Computed values

PET-OMAD-S (machine-learned potential) gives the hafnium niobium titanium carbide HfNbTi2C4 (space group #25) (remark: without LO-TO splitting) a top zone-centre optical mode of 692 1/cm.
PBEsol predicts that Ag2ZnSiO4 (space group #121) (remark: doubtful) has a reciprocal of the direction-averaged inverse hole effective mass of 2.241 m_e.
r2SCAN predicts that the lithium niobium oxide Li3NbO4 (space group #139) (+0.75% biaxial strain in the (110) plane) has a mean atomic volume of 9.0 Å³/atom. Measurements on unstrained Li3NbO4 (C2/m) find a volume of 9.48 Å³/atom (300 K, diffraction).
r2SCAN+SOC gives In3GaNAs3 (space group P3m1) a mean atomic volume of 23.6 Å³/atom.
PBEsol predicts that intermetallic Mo2IrRh (space group #65) has a bulk modulus K of 319 GPa.
r2SCAN gives Zr4CN (space group #65) a mean atomic volume of 16.6 Å³/atom.
PBEsol predicts that intermetallic Sc4IrZn3 (space group #123) has a density of states N(E) averaged over approximately E_F ± 0.2 eV of 0.683 states/eV per atom, a Voigt–Reuss–Hill shear modulus of 49.70 GPa, a modulus of elasticity (Hill average) of 128.3 GPa, an elastic stiffness constant C11 of 186.2 GPa, an elastic stiffness constant C12 of 41.10 GPa and an elastic stiffness constant C13 of 82.52 GPa.
r2SCAN gives the calcium iron oxide Ca2FeO3 (space group #71) (remark: doubtful) a mean atomic volume of 12.8 Å³/atom.
vdW-DF3-opt2 predicts that intermetallic LaIr2In2 (space group #139) has a mean atomic volume of 22.0 Å³/atom.
PBEsol gives intermetallic Al2HfZn3 (space group #123) (remark: without LO-TO splitting) a top zone-centre optical mode of 287 1/cm.
r2SCAN+D3(BJ)-ATM predicts that TlInCl2F4 (space group #12) has a formation enthalpy of -1.96 eV atom⁻¹.
r2SCAN gives BaVO2H (space group #123) a formation enthalpy of -2.20 eV atom⁻¹.
r2SCAN gives the mercury tin bismuth arsenide Hg2Sn2Bi3As (space group #5) a mass per unit volume of 7.998 g/cm^3, a mean nearest-neighbour (NN) spacing of 2.734 angstrom, a cell parameter a of 14.28 angstrom, a b-axis lattice constant of 6.448 angstrom, a c of 6.699 angstrom and an angle between the a and c axes of the conventional cell of 115.5 degrees.
r2SCAN gives the potassium rubidium palladium hydride KRb3Pd2H4 (space group #38) (-2.4% uniaxial strain along [010]) a mean atomic volume of 22.6 Å³/atom.
HISS predicts that Cu2HgGeS2Te2 (space group #5) (+1% biaxial strain in the (010) plane) has a calculated bandgap of 1.20 eV.
HSE03 gives Mg2LaCu2 (space group I4/mmm) a density of states N(E) averaged over approximately E_F ± 0.2 eV of 0.640 states/eV per atom.
SevenNet-0 (machine-learned potential) predicts that In4BAs4Sb (space group #160) (remark: without LO-TO splitting) has a top zone-centre optical mode of 471 1/cm.
PBEsol predicts that intermetallic Pt5Au (space group #123) (at 5 GPa) (remark: without LO-TO splitting) has a top zone-centre optical mode of 200 1/cm.
PBEsol gives Ba3TiS4O (space group #160) a Voigt–Reuss–Hill shear modulus of 6.61 GPa, a modulus of elasticity (Hill average) of 18.80 GPa, an elastic stiffness constant C11 of 65.38 GPa, an elastic stiffness constant C12 of 52.20 GPa and an elastic stiffness constant C13 of 26.31 GPa.
r2SCAN predicts that the sodium thallium indium fluoride Na2TlInF6 (space group #146) (+4.5% shear strain between [0001] and [11-20]) has a calculated direct gap E_g,dir of 4.691 eV.
PET-OMat-S (machine-learned potential) predicts that TaTiSiC3 (space group P3m1) has a formation enthalpy of -0.06 eV atom⁻¹.
rMGGAC predicts that epsilon-Co3N (+0.75% uniaxial strain along [0001]) has a total magnetic moment per atom of 0.97 μ_B/atom.
HSE06 gives the tin zinc oxide Sn3ZnO4 (space group #38) a calculated direct gap E_g,dir of 2.791 eV.
HSE06+BSE predicts that monoclinic ZrO2 (space group P21/c) has an index of refraction n at a wavelength of 589 nm accounting for electron-hole attraction of 2.298. When ZrO2 (P21/c) is measured, the refractive index is 2.19 (baddeleyite, at 589 nm, single value).
LDA (VWN) predicts that the titanium platinum telluride TiPtTe4 (space group #164) has a density of states N(E) averaged over approximately E_F ± 0.2 eV of 0.465 states/eV per atom.
rMS-RPBEl gives intermetallic Sc4AgZn (space group #123) a calculated bandgap of 0.00 eV.
revTPSS predicts that the yttrium niobium oxide YNbO4 (space group #13) (+2.4% uniaxial strain along [100], other dimensions held) has a calculated direct gap E_g,dir of 3.945 eV. As measured, YNbO4 (C2/c) has an optical gap of 4.4 eV (at an unstated temperature, from Tauc plots of transmittance, on a single crystal).
LDA predicts that Cs4TlI4Cl (space group I4) (+1.6% uniaxial strain along [100]) has a calculated bandgap of 3.53 eV.
vdW-DF3-opt1 gives Ta4Al2CN (space group #164) (remark: doubtful: it includes the strain energy of another functional's geometry) a formation enthalpy of -0.67 eV atom⁻¹.
SCAN gives intermetallic VW (space group #227) a mean atomic volume of 14.4 Å³/atom.
r2SCAN+rVV10 gives Fr2NbOF5 (space group #107) (-1.5% uniaxial strain along [100]) a mean atomic volume of 21.8 Å³/atom.
LDA predicts that the hafnium zirconium carbide Hf5ZrC (space group #8) (remark: doubtful: it includes the strain energy of another functional's geometry) has an E_mix (ref. Hf6C and Zr6C, both P-31m) of 3.053 meV atom⁻¹.